Calculated properties

| Formula | Space group | Case | Method | Remark | Result | lab value |
|---|---|---|---|---|---|---|
| GeSi7C8 | P3m1 | - | GFN1-xTB (tight binding) | - | V/N 11.4 Å³ per atom | - |
| monoclinic V₂SbAsS₆ | Cm, monoclinic | - | DFT-LDA | doubtful: it includes the strain energy of another functional's geometry | ΔHf -0.49 eV atom⁻¹ | - |
| monoclinic Fe₂BiScO₆ | C2/m, monoclinic | - | MACE-MPA-0 (machine-learned potential) | - | GH 51.48 GPa; Young's modulus E in the Hill approximation 137.5 GPa; Poisson's ratio (Hill) 0.336; polycrystalline longitudinal sound velocity 5.733 km s⁻¹; S-wave velocity of the polycrystalline material 2.850 km s⁻¹; Debye characteristic temperature from elastic data 414.8 K | - |
| trigonal ZnPb₂I₆ | P3m1, trigonal | - | rev-vdW-DF2 | - | V/N 38.6 Å³ per atom | - |
| monoclinic SiGe | Cm, monoclinic | - | AM05 | - | calculated minimum direct band gap 0.767 eV | - |
| rhombohedral HgSiSb₂ | R3m, rhombohedral | at 3 GPa | DFT (PBE) | - | ΔV/V0 -6.052 % | - |
| monoclinic Mo₄SSe₅Te₂ | Pm, monoclinic | - | revTPSS | doubtful: it includes the strain energy of another functional's geometry | ΔHf -0.60 eV atom⁻¹ | - |
| zinc-blende ZnS | F-43m | - | DFT (r2SCAN) | - | V/N 19.5 Å³ per atom | volume = 19.78 Å³/atom (diffraction) |